Simulation summary

cadmoselite (CdSe); MACE-MPA-0+D3(BJ) (machine-learned potential); mean atomic volume: 29.0 Å³ per atom; vs measured: volume 28.05 Å³/atom (diffraction)
rhombohedral MgRh4O8 (R3m, #160); DFT (PBEsol); mean atomic volume: 11.7 Å³ per atom
Al10P8SbAs (Pm); HSE03; calculated minimum direct energy gap: 0.934 eV
trigonal PbZnSe2 (P3m1, #156); DFT-LDA; mean atomic volume: 24.7 Å³ per atom
2H-WSe2 (P63/mmc, #194), +1.5% biaxial strain in the (0001) plane; rev-vdW-DF2; directional harmonic mean hole mass ⟨1/mh*⟩⁻¹: 0.813 m_0; E_strain: 6.131 meV/atom; average in-plane stress (tensile positive): 3.180 GPa; vs measured: WSe2 (1H monolayer, P63/mmc): hole mass 0.4 m_e (monolayer, doped, scanning SET compressibility)
trigonal ordered In0.5Al0.5N (P3m1, #156), at 5 GPa; DFT (PBEsol) (remark: doubtful); static dielectric constant κ: 10.5
cubic Pt3Ni (Pm-3m, #221), on the lattice of Fe3Ni; r2SCAN meta-GGA; density of electronic states g(E) within roughly 0.2 eV on either side of the Fermi level: 1.109 states/eV per atom; spin polarisation of the electronic states near the Fermi level: -42.51 %; largest single-site spin moment (m_max): 0.507 Bohr magnetons
monoclinic WMo2VTe8 (Pm, #6); DFT (PBE); density of electronic states g(E) within roughly 0.4 eV on either side of the Fermi level: 0.390 states/eV per atom
monoclinic SnSi5Ge6 (Cm, #8), -0.5% uniaxial strain along [010]; MACE-MPA-0 (machine-learned potential); mean atomic volume: 22.7 Å³ per atom
Be2RuPt (P4/mmm); r²SCAN+rVV10 (remark: doubtful: it includes the strain energy of another functional's geometry); formation enthalpy: -0.49 eV per atom
rhombohedral CuInTe2 (R3m, #160), +1.6% biaxial strain in the (0001) plane; PET-OMAD-S (machine-learned potential); mean atomic volume: 30.2 Å³ per atom; vs measured: unstrained CuInTe2 (I-42d): volume 29.33 Å³/atom (diffraction)
luzonite-type In0.25Ga0.75As; MACE-MPA-0 (machine-learned potential); mean atomic volume: 25.3 Å³ per atom
PtIr3GeSi3 (Pm); PET-OMat-S (machine-learned potential); lowest optical-branch frequency at the BZ center (negative for an imaginary mode): 70.89 cm⁻¹
rhombohedral ScBi2FeO6 (R3, #146); PET-OMat-S (machine-learned potential) (remark: not the ground state); mean atomic volume: 13.5 Å³ per atom
tetragonal SnPb3O4 (I4mm, #107), +2.4% biaxial strain in the (001) plane, other dimensions held; rev-vdW-DF2 (remark: doubtful); directional harmonic mean hole mass ⟨1/mh*⟩⁻¹: 2.615 m_0
monoclinic HfGeSi4N8 (Pm, #6), +1.2% biaxial strain in the (001) plane; GFN1-xTB (tight binding) (remark: doubtful); directional harmonic mean hole mass ⟨1/mh*⟩⁻¹: 2.668 m_0